1. TiTaNiSi3 (space group #38): r2SCAN meta-GGA formation energy from the elements -0.40 eV per atom
2. ordered SnS1.5Se0.25Te0.25 (space group #160): DFT-LDA (remark: doubtful: the gap is so narrow that the bands may be inverted) hole conductivity effective mass (directional harmonic mean) 0.941 m_e
3. AsS2 (space group #12): r2SCAN+D3(BJ) mean atomic volume 20.6 Å³ per atom
4. ordered AlP0.5Sb0.5 (space group #1): SevenNet-0 (machine-learned potential) mean atomic volume 24.8 Å³ per atom
5. Cs2CaMn2Te4 (space group C2/m), +0.8% biaxial strain in the (010) plane: DFT (PBEsol) mean atomic volume 35.0 Å³ per atom
6. HgB2GeO6 (space group #148), (11-20) biaxial strain, ε = -1.5%: PET-OMAD-S (machine-learned potential) E(ε) − E(0) 3.470 meV per atom, average in-plane stress (tensile positive) -3.831 GPa
7. CoAg (space group P4/nmm), on the lattice of CoPt: DFT (PBEsol) (remark: doubtful) magnetocrystalline anisotropy per atom (positive favours an easy axis over an easy plane) -0.106 meV per atom
8. YAgSeTe (space group #166), in the LaAgSeTe lattice: r2SCAN meta-GGA CBM effective mass 0.60 m_e
9. CdPb4SSe4 (space group #87): r2SCAN meta-GGA calculated density 7.722 g/cm³, mean NN distance 2.869 Å, unit cell dimension a 9.513 Å, length of lattice vector c 6.126 Å, average Cd-site bond length (6 nearest neighbors) 2.903 Å
10. MoNbS4 (space group #38): HSE06+D3(BJ) N(E) within ~0.4 eV of EF 0.319 states/eV per atom
11. Cr (space group #194): r2SCAN meta-GGA N(E) within ~0.2 eV of EF 1.346 states/eV per atom, mean Fermi speed 2.836 10⁵ m/s
12. Mg2SnZn2Te5 (space group #119): HSE06 hybrid DFT calculated density 4.587 g/cm³, mean NN distance 2.760 Å, unit cell dimension a 4.497 Å, length of lattice vector c 33.51 Å, average Sn-site bond length (4 nearest neighbors) 3.097 Å
13. Pb2CdSnS4 (space group R-3m), on the lattice of Pb2CdSnSe4: r2SCAN meta-GGA mean NN distance 2.977 Å, average S-site bond length (6 nearest neighbors) 3.010 Å
14. Sr3AsClBr2 (space group P4/mmm), -0.5% biaxial strain in the (001) plane: LC-ωPBE calculated smallest direct gap 7.086 eV
15. Hf2MoSe3Te3 (space group #156): HSE06 hybrid DFT N(E) within ~0.2 eV of EF 0.162 states/eV per atom
16. Rb2SnPbAsBi (space group #6): HSE06 hybrid DFT calculated density 5.625 g/cm³, mean NN distance 3.116 Å
17. Ca3W2N6 (space group #139), (001) biaxial strain, ε = -1%: r2SCAN meta-GGA mean atomic volume 13.4 Å³ per atom
18. Se (space group C2/m): r2SCAN+D3(BJ) mean atomic volume 22.4 Å³ per atom; vs expt.: Se (P21/c): volume = 29.25 Å³/atom (150 K, diffraction)
19. Cr3Ti4 (space group #139): r2SCAN meta-GGA mean atomic volume 14.4 Å³ per atom
20. Co4MnVS8 (space group #160): PET-OMat-S (machine-learned potential) VRH shear modulus G 46.41 GPa, Young's modulus (Voigt–Reuss–Hill average) 119.6 GPa, C11 162.2 GPa, C12 64.60 GPa, C13 57.93 GPa, C33 163.4 GPa
21. Lu4Co2NiZn (space group #166): HSE06 hybrid DFT compression modulus 95 GPa
22. V2CoSn (space group Immm): r2SCAN meta-GGA N(E) within ~0.2 eV of EF 0.904 states/eV per atom, mean Fermi speed 2.941 10⁵ m/s
23. Nb5Mn (space group P4/mmm), +1% uniaxial strain along [100]: r2SCAN meta-GGA N(E) within ~0.2 eV of EF 0.931 states/eV per atom, E(ε) − E(0) 0.885 meV per atom, uniaxial stress (tension positive) 1.752 GPa
24. ordered YAl0.25In0.75O3 (space group #2): SCAN (remark: doubtful: it includes the strain energy of another functional's geometry) formation energy from the elements -3.07 eV per atom